| crystal | symmetry | system | functional | remark | result | observed |
|---|---|---|---|---|---|---|
| tetragonal In5AlP6 | P-4m2 | - | PBEsol | - | frequency of the lowest Γ-point optical mode (negative values denote imaginary frequencies) 48.25 cm⁻¹ | - |
| ZnAl3 | P-6m2 | - | HISS | - | elastic stiffness coefficient c13 63.65 GPa; elastic stiffness coefficient c33 107.5 GPa; elastic stiffness coefficient c44 10.76 GPa; Poisson's ratio from the Hill-averaged bulk and shear moduli 0.387; polycrystalline longitudinal sound velocity 5.269 km/s; polycrystalline shear wave velocity 2.261 km/s | - |
| orthorhombic SrPbAs | Cmcm | - | PBEsol | - | formation energy from the elements -0.58 eV/atom | - |
| orthorhombic SrScAgTe3 | Cmcm | - | HSE06 | without LO-TO splitting | highest phonon wavenumber at q = 0 (without LO–TO splitting) 217 cm⁻¹ | - |
| double perovskite Sr2AlTaO6 | Fm-3m | at 4 GPa | HSE06 | - | lattice parameter along the a axis 7.732 angstrom; crystal density 6.885 g/cm3; average distance from each atom to its closest neighbor 2.072 angstrom; shortest Al–X distance (X in the first shell) 1.898 angstrom; longest Al bond length in the first coordination shell 1.898 angstrom; volumetric strain -2.014 % | Sr2AlTaO6 (Fm-3m) at ambient pressure: a = 7.795 Å (polycrystal) |
| cubic Cs2NaTlF6 | Fm-3m | - | PBEsol | - | frequency of the lowest Γ-point optical mode (negative values denote imaginary frequencies) 64.28 cm⁻¹; average ε∞ 2.498; orientationally averaged refractive index in the long-wavelength limit 1.580; birefringence (ne − no) 0.000 | - |
| hexagonal Zr3NiAuCuAl3 | P-6 | - | sX-LDA | - | calculated energy gap 0.00 eV | - |
| trigonal NbMoSeTe3 | P3m1 | - | rVV10 | without LO-TO splitting | highest phonon wavenumber at q = 0 (without LO–TO splitting) 265 cm⁻¹ | - |
| cubic ZrTi3C4 | Pm-3m | - | HISS+SOC | - | V/N 10.7 A^3/atom | - |
| cubic PdCu4In | F-43m | - | PBEsol | - | frequency of the lowest Γ-point optical mode (negative values denote imaginary frequencies) 75.90 cm⁻¹; total EPC strength λ 0.320; electronic mean free path ℓ at 300 K 10.81 nm | - |
| Heusler MnNi2Sb | Fm-3m | - | PBEsol | - | near-Fermi-level density of states (DOS, window half-width ≈ 0.2 eV) 0.554 states/eV per atom; mean magnitude of the group velocity on the Fermi surface 4.552 10⁵ m/s; spin polarisation near the Fermi level -10.42 %; largest local magnetic moment (spin contribution) 3.521 μB | - |
| monoclinic Ga3Al2N4P | Cm | -2% biaxial strain in the (010) plane | r2SCAN | without LO-TO splitting | highest phonon wavenumber at q = 0 (without LO–TO splitting) 731 cm⁻¹ | - |
| monoclinic SnPtS2Se2 | C2 | - | HISS | - | calculated smallest direct gap 1.148 eV | - |
| tetragonal Pt5AlGa | P4/mmm | - | MS-PBEl | - | V/N 15.4 A^3/atom | - |
| cubic Pt6ZnSb | Fm-3m | - | SG4 | - | bulk modulus 241 GPa | - |
| LiGaSeS | I212121 | - | rSCAN | - | formation energy from the elements -1.13 eV/atom | - |
| tetragonal Cd3Pt4Cu | I4/mmm | - | PBEsol | - | V/N 15.8 A^3/atom | - |
| CaRh2GaSi | I4mm | - | HSE06 | - | formation energy from the elements -1.01 eV/atom | - |
| tetragonal CaHg2Zn2Se5 | I-4m2 | - | r2SCAN | - | crystal density 5.817 g/cm3; average distance from each atom to its closest neighbor 2.590 angstrom; lattice parameter along the a axis 4.243 angstrom; c-axis lattice parameter 30.66 angstrom; Ca-site bond length averaged over the 4 nearest neighbours 2.798 angstrom | - |
| rhombohedral SrCaNI | R-3m | - | PET-OMAD-S+D3(BJ) (machine-learned potential) | - | V/N 22.9 A^3/atom | - |
| Ti2TaNbGe2 | P-4m2 | on the lattice of Sc2TaNbGe2 | HSE06 | - | near-Fermi-level density of states (DOS, window half-width ≈ 0.2 eV) 0.552 states/eV per atom | - |
| trigonal Hf3SSe3Te2 | P3m1 | - | r2SCAN+D3(BJ) | - | V/N 26.5 A^3/atom | - |
| orthorhombic In3Al2P3As2 | Imm2 | +2% biaxial strain in the (001) plane, other dimensions held | WC | - | calculated energy gap 0.59 eV | - |
| hexagonal LiIr | P-6m2 | - | PBEsol | - | V/N 13.1 A^3/atom | volume = 13.36 Å³/atom (diffraction) |
| tetragonal CaLaRu2Sn2 | P4mm | - | r2SCAN+SOC | - | V/N 24.5 A^3/atom | - |
| Nb2W2CN3 | Pmm2 | - | HSE03 | - | V/N 10.5 A^3/atom | - |
| tetragonal Sr2CaMgO4 | I-4m2 | - | PBEsol | - | conduction-band effective mass 0.34 m_e | - |
| monoclinic Ag2ZnIn2Se4S | Cm | - | r2SCAN | - | formation energy from the elements -0.60 eV/atom | - |
| monoclinic RbK2NaBr4 | P2/m | +1.5% biaxial strain in the (001) plane | PBEsol | - | low-frequency dielectric constant 7.7 | - |
| orthorhombic CuGaSeTe | I212121 | - | r2SCAN | - | formation energy from the elements -0.44 eV/atom | - |
| monoclinic PdPt2TeS5 | Cm | - | LDA | - | formation energy from the elements -0.45 eV/atom | - |
| rhombohedral In2Al3As2Sb3 | R3m | - | HSE06 | - | frequency of the lowest Γ-point optical mode (negative values denote imaginary frequencies) 36.40 cm⁻¹ | - |